At the phonons at Γ and the response to a field (r2SCAN) level, monoclinic HgSb$_3$Zn$_2$ (space group P2$_1$/c) (temperature: 600, bands: hse06, carriers: holes, doping: 19) shows a relative permittivity ε$_r$ (static, AMSET input) of 33.2 and an effective polar-optical-phonon (POP) energy of 10 meV.

At the r2SCAN+U level, triclinic Bi$_5$O$_{15}$V$_3$ (space group P1) shows a density of 7.40 g/cm³ and an E$_{compound}$ − E$_{competing}$ phases of 17 meV per atom.

According to r2SCAN+D4, trigonal Ir$_3$ScTe$_2$ (space group P$\bar{3}$m1) has a ΔH$_f$ of -0.1 eV/atom.

According to r2SCAN+rVV10, ZnAlSbTe (space group R3m) has a ΔH$_f$ of -0.4 eV/atom.

At the r2SCAN+U level, AcVO4 (space group P21/c) (temperature: 600) shows a maximum directional κ$_L$ at 600 K from the r2SCAN+U phonon Boltzmann transport equation of 1.68 W/(m K), a κ$_l$,avg (600 K, isotopically pure, BTE, r²SCAN+U) of 1.45 W/(m K), a 4-phonon to total scattering rate ratio τ$_{4ph}$⁻¹/τ$_{tot}$⁻¹ for heat-carrying modes (phonon BTE, r2SCAN+U, 600 K) of 13.7 %, a phonon mean free path at 50% cumulative lattice thermal conductivity at 600 K (BTE, r2SCAN+U) of 8.5 nm, a BTE-calculated LTC along the a axis at 600 K using r2SCAN+U of 1.32 W/(m K) and a lattice thermal conductivity along the b axis at 600 K (BTE, r2SCAN+U) of 1.36 W/(m K).

According to r2SCAN meta-GGA, tetragonal CrO$_6$TaTi (space group P4$_2$nm) has a shear modulus μ of 110 GPa and an elastic modulus (E) of 285 GPa.

According to r2SCAN+U, monoclinic Cu$_2$Nb$_3$O$_{11}$Ta (space group C2/c) has a density of 6.05 g/cm³.

Experiment gives InN (P63mc) a volume of 15.39 Å³/atom (diffraction). At the HSE06 hybrid DFT level, wurtzite InN (space group P6$_3$mc) shows an average volume per atom of 15 Å³ per atom.